Simulation summary

| compound | symmetry | case | functional | atomic volume [Å³ per atom] | experiment |
|---|---|---|---|---|---|
| ordered Hf₀.₅Zr₀.₂₅Ti₀.₂₅Si | Pmm2 | - | r2SCAN | 17 | - |
| Y₂Sc₄InN₇ | R3m | - | PBE | 13 | - |
| ordered TiTa₀.₅Nb₁.₅N₃ | Cm | +2.4% biaxial strain in the (100) plane | PET-OMat-S (machine-learned potential) | 11 | - |
| TaPtS₄ | P2/m | at 1 GPa | PBE+D3(BJ) | 19 | - |
| SnSi5C4Ge2 | P3m1 | - | PBE | 15 | - |
| ThCr2Si2-type BaCu₂S₂ | - | +2% uniaxial strain along [100] | PET-MAD-S 1.6 (machine-learned potential) | 19 | unstrained BaCu2S2 (Pnma): volume = 19.51 Å³/atom (diffraction) |
| Zr₈Mo₄CN₃ | P-3m1 | at 8 GPa | PET-OMAD-S (machine-learned potential) | 15 | - |
| TiMoSTe₃ | P3m1 | - | LDA | 23 | - |
| Pt₃Zn₅ | Pmm2 | - | PBE | 15 | - |
| IrCo₆ | Cmcm | - | PBEsol | 12 | - |
| GeH | P4₂/mmc | - | PBEsol | 12 | - |
| TmTiFe₁₀Ni | Imm2 | - | PBE | 13 | - |